{"compound": "trigonal C2Ge3Sn", "space_group": "P3m1", "system": "at 2.5 GPa", "method": "PET-MAD-S 1.6 (machine-learned potential)", "lowest ω_opt(Γ) (< 0 if imaginary) [cm-1]": 82.05}
{"compound": "Li5AgCu4", "space_group": "Cmmm", "method": "r²SCAN", "lowest ω_opt(Γ) (< 0 if imaginary) [cm-1]": 56.78}
{"compound": "cubic CrMo2W", "space_group": "F-43m", "method": "BEEF-vdW", "lowest ω_opt(Γ) (< 0 if imaginary) [cm-1]": 181.6}
{"compound": "CdSb2PbO6", "space_group": "R3", "method": "GGA-PBEsol", "lowest ω_opt(Γ) (< 0 if imaginary) [cm-1]": 71.03, "average high-frequency dielectric constant": 5.941, "long-wavelength index of refraction (isotropic average)": 2.438}
{"compound": "tetragonal Al2LaMg6", "space_group": "P4/mmm", "method": "PET-OMat-S (machine-learned potential)", "lowest ω_opt(Γ) (< 0 if imaginary) [cm-1]": 96.41}
{"compound": "monoclinic CdMg2Se4Zn", "space_group": "Cm", "system": "biaxial ε∥ = +0.8%, (001) plane", "method": "GGA-PBEsol", "lowest ω_opt(Γ) (< 0 if imaginary) [cm-1]": 42.93, "average high-frequency dielectric constant": 5.948, "long-wavelength index of refraction (isotropic average)": 2.439}
{"compound": "trigonal AgGa2Ni2", "space_group": "P-3m1", "method": "GGA-PBEsol", "lowest ω_opt(Γ) (< 0 if imaginary) [cm-1]": 109.2}
{"compound": "Sc2ZnGeO6", "space_group": "R3", "method": "GGA-PBEsol", "lowest ω_opt(Γ) (< 0 if imaginary) [cm-1]": 101.6}
{"compound": "AgAu2Al", "space_group": "P63/mmc", "method": "GGA-PBEsol", "lowest ω_opt(Γ) (< 0 if imaginary) [cm-1]": 49.87}
{"compound": "TaRh2Al", "space_group": "P4/mmm", "method": "PET-MAD-S 1.6 (machine-learned potential)", "lowest ω_opt(Γ) (< 0 if imaginary) [cm-1]": 109.8}
{"compound": "rhombohedral N9Sb", "space_group": "R-3", "system": "at 6 GPa", "method": "r2SCAN+D3(BJ)", "lowest ω_opt(Γ) (< 0 if imaginary) [cm-1]": 80.54}
{"compound": "MgLaPt2Al2", "space_group": "P-3m1", "method": "r²SCAN", "lowest ω_opt(Γ) (< 0 if imaginary) [cm-1]": 69.26}
{"compound": "rhombohedral As4Ga5N", "space_group": "R3m", "method": "PET-OMAD-S (machine-learned potential)", "lowest ω_opt(Γ) (< 0 if imaginary) [cm-1]": 41.65}
{"compound": "rock-salt lead telluride", "system": "+1.2% [111] uniaxial strain", "method": "GGA-PBEsol", "lowest ω_opt(Γ) (< 0 if imaginary) [cm-1]": 38.88}
{"compound": "monoclinic CN3V4", "space_group": "P2/m", "method": "GGA-PBEsol", "lowest ω_opt(Γ) (< 0 if imaginary) [cm-1]": 239.5, "EPC constant λ": 0.456, "electron MFP at 300 K [nm]": 5.114}
{"compound": "monoclinic BiLuO4", "space_group": "C2/c", "method": "GGA-PBEsol", "lowest ω_opt(Γ) (< 0 if imaginary) [cm-1]": 85.92}
{"compound": "2H-SnS2", "space_group": "P-3m1", "method": "BEEF-vdW", "lowest ω_opt(Γ) (< 0 if imaginary) [cm-1]": 189.3}
{"compound": "rhombohedral Al4InN2P3", "space_group": "R3m", "system": "biaxial ε∥ = +1%, (10-10) plane", "method": "GGA-PBEsol", "lowest ω_opt(Γ) (< 0 if imaginary) [cm-1]": 57.22}
{"compound": "trigonal CoCs2FS2", "space_group": "P-3m1", "system": "+0.75% [0001] uniaxial strain", "method": "r²SCAN", "lowest ω_opt(Γ) (< 0 if imaginary) [cm-1]": 48.63, "average high-frequency dielectric constant": 6.839, "long-wavelength index of refraction (isotropic average)": 2.615}
{"compound": "rhombohedral Au3PbSr2", "space_group": "R-3m", "method": "HISS", "lowest ω_opt(Γ) (< 0 if imaginary) [cm-1]": 36.02}
{"compound": "monoclinic AsBaP", "space_group": "P21/m", "method": "HSE", "lowest ω_opt(Γ) (< 0 if imaginary) [cm-1]": 67.22}
{"compound": "trigonal MgSe4Te2Zn5", "space_group": "P3m1", "method": "PET-OMat-S (machine-learned potential)", "lowest ω_opt(Γ) (< 0 if imaginary) [cm-1]": 23.68}
{"compound": "monoclinic arsenic triselenide", "space_group": "C2/m", "system": "-1.5% [010] uniaxial strain", "method": "rVV10", "lowest ω_opt(Γ) (< 0 if imaginary) [cm-1]": 44.31}
{"compound": "cubic strontium chloride", "system": "biaxial ε∥ = -1.2%, (111) plane", "measured": "unstrained SrCl2 (Fm-3m): thermal conductivity 2.3 W/(m K) (300 K), thermal conductivity 2.11 W/(m K) (ceramic, 300 K, hot-pressed, impure, corrected for 3 vol% TiO2 opacifier), thermal conductivity 2.2074 W/(m K) (ceramic, 299.01 K, hot pressed with 3 vol% TiO2, corrected for TiO2 and radiation, radial heat flow)", "method": "r²SCAN", "lowest ω_opt(Γ) (< 0 if imaginary) [cm-1]": 135.7, "mean phonon thermal conductivity κph at a temperature of 300 K [W/(m K)]": 2.995, "κph(300 K) perpendicular to the c axis [W/(m K)]": 3.031, "c-axis lattice thermal conductivity at 300 K [W/(m K)]": 2.925, "κl,avg (300 K, no isotope scattering) [W/(m K)]": 3.018}